First-principles data

* NaCl-type CsF: HSE06@PBE calculated band gap 7.50 eV [observed: band gap 9.9 eV]